Simulation summary

At the LDA level, Cr2VWMn4 [#166] shows a calculated band-gap energy of 0.0 eV.
At the PET-OMAD-S (machine-learned potential) level, Ta5TiC3Si3 [#8] (-1.5% biaxial strain in the (001) plane) shows a ΔE vs. the undeformed cell of 6.748 meV per atom and an average in-plane stress (tensile positive) of -4.999 GPa.
According to PBEsol, Hf2CN [#166] (on the lattice of Ti2CN) has a nearest-neighbor distance averaged over all atoms of 2.116 Å and a mean Hf-site bond distance (CN = 6) of 2.126 Å.
At the SevenNet-0 (machine-learned potential) level, CaLaTi2O6 [#225] shows a cell volume per atom of 12 Å^3/atom.
At the LDA (VWN) level, MnFe7 [#65] (-0.5% biaxial strain in the (010) plane) shows a total magnetic moment per atom of 1.9 μB per atom.
According to optB88-vdW, Pd2GeSi [#11] (+1.2% biaxial strain in the (001) plane) has a DOS within ~0.2 eV of EF of 0.241 states/eV per atom.
According to PBEsol, CdZnW2O8 [#3] (+2% uniaxial strain along [010]) has a first-shell Cd bond distance (max.) of 2.360 Å and a mean strain normal to the load axis of -0.573 %.
According to PET-OMat-S (machine-learned potential), Mo3Co8Al [#160] has a formation energy per atom of 0.0 eV per atom.
According to LDA, zinc-blende CdS [#216] has a cell volume per atom of 24 Å^3/atom. In experiments on it, the volume is 24.81 Å³/atom (diffraction).
According to B3LYP, Cd2AsCl [#156] (+1% biaxial strain in the (0001) plane) has a calculated band-gap energy of 0.0 eV.
According to LDA, NbGa3 [I4/mmm] has a cell volume per atom of 15 Å^3/atom. In experiments on it, the volume is 15.69 Å³/atom (diffraction).
According to PBEsol, CoAuCu2Sn4 [#10] (-3% biaxial strain in the (001) plane, other dimensions held) has a DOS within ~0.2 eV of EF of 0.457 states/eV per atom, a ΔE vs. the undeformed cell of 28.16 meV per atom and an average in-plane stress (tensile positive) of -8.399 GPa.